Calculated properties

- Ta-Cr compound Ta$_{5}$Cr [P4/mmm]: HSEsol calculated energy gap 0.0 eV
- LiScCuAl [F-43m]: PBEsol calculated energy gap 0.0 eV
- TiSiC$_{2}$ [R3m]: SOGGA calculated energy gap 1.2 eV
- Cs$_{2}$SrFeO$_{6}$ (cesium strontium iron oxide) [Fm-3m]: HSE06 (remark: not the ground state; doubtful) calculated energy gap 0.6 eV
- InGa$_{5}$ScSb$_{7}$ (indium gallium scandium antimonide) [R3m]: HSE12s calculated energy gap 0.7 eV
- ZnAsTe [Pmn21]: HISS calculated energy gap 0.0 eV
- ordered Mg$_{0.5}$Zn$_{0.5}$Se [Pmn2$_{1}$]: HLE17 calculated energy gap 2.8 eV
- gamma-GeTe [Pnma], +3% biaxial strain in the (001) plane, other dimensions held: LDA calculated energy gap 0.7 eV [measured: unstrained GeTe (distorted rock salt, R3m): band gap 0.6 eV]
- zinc cyanamide [I-42d], under uniaxial strain of -1% in the [110] direction: HSE06 calculated energy gap 4.9 eV [measured: unstrained ZnCN2 (I-42d): band gap 4.32 eV (indirect gap)]
- 3R-tungsten disulfide, shear strain of +2.25% between the [11-20] and [0001] directions: vdW-DF-cx calculated energy gap 0.9 eV [measured: unstrained WS2 (3R, R3m): optical gap 2.07 eV]
- Y$_{4}$Te$_{3}$SeS$_{3}$ [C2]: DD-r2SCANH calculated energy gap 2.4 eV
- Ti-Cu-Al compound TiCuAl$_{2}$ [Fm-3m]: HISS calculated energy gap 0.0 eV
- Ba-Sr-In compound BaSr$_{2}$In [I4/mmm]: HISS calculated energy gap 0.0 eV
- NaLi$_{2}$O$_{3}$ (sodium lithium oxide) [R32]: HSE06 calculated energy gap 4.1 eV
- MgZn3O4 [I-42m], -0.5% uniaxial strain along [100]: GW (G₀W₀@HSE06) calculated energy gap 3.8 eV [measured: Mg0.25Zn0.75O (alloy, wurtzite, P63mc): band gap 3.8 eV (film, 300 K, optical absorption)]
- Ca$_{4}$AlAs (calcium aluminum arsenide) [P4/mmm]: PBEsol calculated energy gap 0.0 eV
- AgSiAs [R3m], on the lattice of AgSiP: LDA (remark: doubtful: the gap is so narrow that the bands may be crossed or inverted) calculated energy gap 0.1 eV
- InAl3P3As [Pmm2]: HSE06 calculated energy gap 2.1 eV
- PWO [I4$_{1}$/a], constrained to the CaWO$_{4}$ lattice: r2SCAN+rVV10 calculated energy gap 2.6 eV [measured: unstrained PbWO4 (I41/a): band gap 4.7 eV (thermoluminescence and photocurrent)]
- InVSbF$_{6}$ [P3]: HSE06 (remark: doubtful: it relaxed to a cell whose proportions differ from the given one's by over 8%) calculated energy gap 2.9 eV
- AuGaTe$_{2}$ (gold gallium telluride) [I-42d], constrained to the AuInTe$_{2}$ lattice: HSE06 calculated energy gap 0.0 eV
- Zn$_{2}$PBr [I-42d]: RS-DDH calculated energy gap 3.0 eV
- Co2ZnSi [Cmmm]: PBEsol (remark: doubtful: it relaxed to a cell whose proportions differ from the given one's by over 8%) calculated energy gap 0.0 eV
- ordered Ba$_{0.25}$Sr$_{0.75}$Mg [Im-3m]: HSEsol calculated energy gap 0.0 eV